GeMnSr in #129 | DFT (PBEsol) | lattice constant a 3.972 Å | lattice constant c 9.024 Å | density 5.019 g/cm³ | mean distance to the nearest neighbour 2.662 Å | shortest distance between two atoms 2.420 Å [measured: a = 4.381 Å (powder, neutron diffraction at low temperature)]
BaO₈S₂Sr in #164, point defect La_Sr, doped with 25% lanthanum | r2SCAN meta-GGA | lattice constant a 5.395 Å | lattice constant c 8.128 Å | mean distance from the doped site to its 6 nearest neighbours 2.500 Å | change in volume per atom 0.067 %
Sr3Sc2O6 in I4/mmm | r2SCAN meta-GGA | lattice constant a 4.068 Å | lattice constant c 20.11 Å
CoAu2AgIn in P3m1 | DFT (PBEsol) | lattice constant a 4.337 Å | lattice constant c 5.510 Å